First-principles data

Experiment gives LuBO3 (R-3c) a volume of 11.31 Å³/atom (diffraction). calcite LuBO3 was studied in r2SCAN, where its average volume per atom equals 11.3 Å³ per atom.